Calculated properties

CdAu2Ca [Fm-3m, cubic]
functional: PET-OMat-S (machine-learned potential)
volume: 21.8 Å³/atom

rubidium tantalate (RbTaO3) [R3m, rhombohedral]
functional: hybrid DFT (HSE06)
calculated smallest direct gap: 4.524 eV

Ge2CO2 [I-4m2, tetragonal], -2.4% biaxial strain in the (001) plane, other dimensions held
functional: DFT (r2SCAN)
calculated band gap: 2.08 eV

AlLu2As3 [P-6m2, hexagonal]
functional: PET-MAD-S 1.6 (machine-learned potential)
volume: 21.8 Å³/atom

GaInO3 [P63/mmc]
functional: DFT (r2SCAN)
calculated band gap: 2.22 eV
observed: GaInO3 (β-Ga2O3 type, C2/m): band gap = 3.3 eV (approximate)

Fe2PI [R-3m, rhombohedral]
functional: DFT-PBEsol
net magnetic moment: 0.48 μB/atom

ZrNi4As2 [P42/mnm], +2% biaxial strain in the (001) plane, other dimensions held
functional: DFT (r2SCAN)
density of states within about 0.4 eV of the Fermi level: 0.731 states/eV per atom

ordered PbZr0.5Ti0.5O3 [Pmm2, orthorhombic]
functional: AM05+U
remark: doubtful
hole mass (harmonic mean over directions): 0.544 m_e

CuC2N2Te2 [C2/m, monoclinic]
functional: PBE+D3(BJ)
density of states within about 0.2 eV of the Fermi level: 0.114 states/eV per atom

ordered Ga0.5Al0.5Bi [P3m1, trigonal], -0.8% uniaxial strain along [0001]
functional: DFT-PBEsol
volume: 31.7 Å³/atom

Si2CO6 [C222, orthorhombic]
functional: HSE06@PBE
calculated smallest direct gap: 7.843 eV

Co4NbTi [R-3m, rhombohedral]
functional: DFT-PBEsol
density of states within about 0.4 eV of the Fermi level: 1.415 states/eV per atom

ordered Ga0.5Al0.5P [P3m1, trigonal]
functional: DFT (LDA)
elastic constant C33: 185.6 GPa
elastic constant C44: 39.83 GPa

tantalum(IV) telluride (TaTe2) [R-3m, rhombohedral], +1.5% uniaxial strain along [11-20]
functional: PBE+D3(BJ)
calculated band gap: 0.00 eV
observed: unstrained TaTe2 (C2/m): band gap = 0 eV (metallic, no gap)

Fe2ScYO6 [P-3m1, trigonal]
functional: MACE-MPA-0 (machine-learned potential)
shear modulus (Hill average): 61.33 GPa
Young's modulus (Hill average): 161.6 GPa
elastic constant C11: 222.2 GPa
elastic constant C12: 120.1 GPa
elastic constant C13: 115.2 GPa
elastic constant C33: 186.5 GPa

Zn2Mg5O7 [R-3m, rhombohedral], -1.5% uniaxial strain along [11-20]
functional: DFT-PBEsol
volume: 9.4 Å³/atom

ZrN [P63/mmc]
functional: DFT-PBEsol
density: 7.415 g/cm³
mean distance to the nearest neighbour: 2.277 Å
lattice constant a: 3.163 Å
lattice constant c: 5.441 Å
mean distance from the Zr site to its 6 nearest neighbours: 2.277 Å
observed: ZrN (Fm-3m): density = 7.35 g/cm³ (theoretical full density)

cubic potassium tantalum oxide
functional: hybrid DFT (HSE06)
calculated smallest direct gap: 3.654 eV
observed: smallest direct gap = 4.35 eV (single crystal, spectroscopic ellipsometry)

stannous oxide (SnO), sheet, -1.5% uniaxial strain along a shortest lattice vector
functional: DFT (LDA)
ionization energy: 5.69 eV

Ti2PbCaO5S [Amm2, orthorhombic], at 2.5 GPa
functional: PET-OMat-S (machine-learned potential)
volume: 14.7 Å³/atom

hcp yttrium [P6_3/mmc, hexagonal]
functional: LDA (VWN)
calculated band gap: 0.00 eV
observed: band gap = 0 eV (α, a metal, no gap)

SnHfSr2O6 [Fm-3m, cubic]
functional: DFT-PBE
remark: without LO-TO splitting
highest zone-center phonon frequency: 807 cm-1

InGaPAs [I212121], -1.5% uniaxial strain along [010]
functional: DFT-PBEsol
longest distance from Ga to its first shell of neighbours: 2.469 Å
mean transverse strain: 0.510 %

inverse spinel nickel gallium oxide [Imma, orthorhombic]
functional: PBE+U
lattice constant a: 5.869 Å
lattice constant b: 5.984 Å
lattice constant c: 8.353 Å

Sn4In2CuAg9 [Cm, monoclinic], +3% uniaxial strain along [100]
functional: MACE-MPA-0 (machine-learned potential)
energy relative to the unstrained cell: 1.390 meV/atom
uniaxial stress, positive in tension: 0.706 GPa

InGaAl2O6 [R3]
functional: DFT-PBE
remark: without LO-TO splitting
highest zone-center phonon frequency: 659 cm-1

ordered AlAs0.5Sb0.5 [P-4m2, tetragonal], P222 order
functional: SevenNet-0 (machine-learned potential)
energy relative to the P-4m2 order: 0.000 meV/atom

ordered LiTa0.5Nb0.5O3 [P4/m, tetragonal]
functional: MS2
calculated smallest direct gap: 2.643 eV

ordered Cd0.2Hg0.8S [R3m, rhombohedral], -2.4% biaxial strain in the (0001) plane
functional: DFT-PBEsol
energy relative to the unstrained cell: 8.591 meV/atom
mean in-plane stress, positive in tension: -2.252 GPa

LiAuCl2 [P4/mmm]
functional: DFT-PBEsol
hole mass (harmonic mean over directions): 0.836 m_e

CdAl2Se2Te2 [Ama2], C2 order with 50% unlike pairs
functional: DFT-PBEsol
formation energy: -0.53 eV/atom

BiCuBr2I2 [P2/m, monoclinic], at 3 GPa
functional: vdW-DF-C09
calculated smallest direct gap: 0.477 eV